Computed values

[r2SCAN+U] monoclinic FO5V3 (#7): bulk modulus = 208 GPa
[r2SCAN meta-GGA] hexagonal AlC3Hf4 (#194): bulk modulus = 178 GPa
[r2SCAN meta-GGA] Pt4Si (P4/nmm): bulk modulus = 242 GPa
[r2SCAN meta-GGA] monoclinic Cu2NiPd2 (#12): bulk modulus = 174 GPa
[r2SCAN meta-GGA] monoclinic Ba2Ir3O8 (#12): bulk modulus = 121 GPa
[r2SCAN meta-GGA] Cr3Si-type triniobium aluminide: bulk modulus = 168 GPa [experimental value: bulk modulus 177 GPa (powder)]
[r2SCAN meta-GGA] tetragonal Al4Ca2PdPt3 (#115): bulk modulus = 110 GPa
[r2SCAN meta-GGA] trigonal langasite (#143): bulk modulus = 96 GPa
[r2SCAN+rVV10] monoclinic Cd2Se3TeZn2 (#5): bulk modulus = 57 GPa
[r2SCAN+U] rhombohedral FeO12P3SnSr (#148): bulk modulus = 53 GPa
[r2SCAN meta-GGA] Ti4N3 (Cmmm): bulk modulus = 240 GPa
[r2SCAN meta-GGA] tetragonal AuIrNSr2 (#123): bulk modulus = 80 GPa